Simulation summary

| Crystal | Space group | System | Method | Remark | Calculated Eg [eV] | experiment |
|---|---|---|---|---|---|---|
| ScPt2Ga | #194 | - | HSEsol | - | 0.00 | - |
| KSnFI2 | #11 | -1.5% biaxial strain in the (001) plane | LDA | - | 2.53 | - |
| Y2SiTe | #123 | - | r2SCAN+SOC | - | 0.00 | - |
| AgHg2AlTe4 | #121 | - | HSE06 | - | 0.92 | - |
| IrAu3 | I4/mmm | - | HSE06 | - | 0.00 | - |
| HfSn2S3Se3 | #156 | - | EV93 | - | 0.94 | - |
| ScGe2SbSe5 | Cm | - | PBEsol | doubtful | 0.51 | - |
| PtHgF6 | #148 | - | evGW0@r2SCAN | - | 4.74 | - |
| scheelite-type CaMoO4 | I41/a | +2% biaxial strain in the (001) plane | RS-DDH | - | 5.84 | unstrained CaMoO4 (I41/a): band gap 3.87 eV (powder, optical band gap) |
| Rb2HgSe | #225 | on the lattice of Cs2HgSe | r2SCANh | - | 2.60 | - |
| AgCuMgSnTe4 | I-4 | +2% uniaxial strain along [001] | HSE06 | - | 0.86 | - |
| t-lanthanum vanadate | - | at 4.5 GPa | DD-r2SCANH+SOC | - | 5.63 | LaVO4 (monoclinic monazite, P21/c) at ambient pressure: band gap 3.5 eV (powder) |